Simulation summary

formula; symmetry; system; method; remark; computed band-gap energy [eV]; measured
CaPd2In7; I4/mmm; -; r²SCAN; -; 0.00; -
NbIr; -; (101) film, about 9 Å thick, with Mn for the outermost Nb; HISS; -; 0.00; -
BaMgF4; Cmc21; (010) surface, 21.9 Å film; HSE; -; 8.57; bulk BaMgF4 (Cmc21): optical gap 9.5 eV (absorption onset from transmission and excitation spectra)
SnSTe; P2_1/c, #14; -; r²SCAN+D3(BJ); doubtful: two programs disagree under rev-vdW-DF2; 1.29; -
Ir4Zn5; -; (110)-oriented film, slab thickness ca. 11 Å, Miller indices {100} in the underlying cubic lattice, Ga substitution at the outermost Zn positions; HSE; -; 0.00; -
BaAu2GeS2Se2; P21212; -; DD-r²SCANH; -; 1.83; -
Rh5Zn4Si; P4/mmm; (110) surface, 6.2 Å film; HSE; -; 0.00; -
Li3YAs2; -; (10-10)-oriented film, film thickness ~11 Å, plane indexed on the ordered lattice, Ag replacing the outermost Li atoms; HSEsol; -; 0.51; -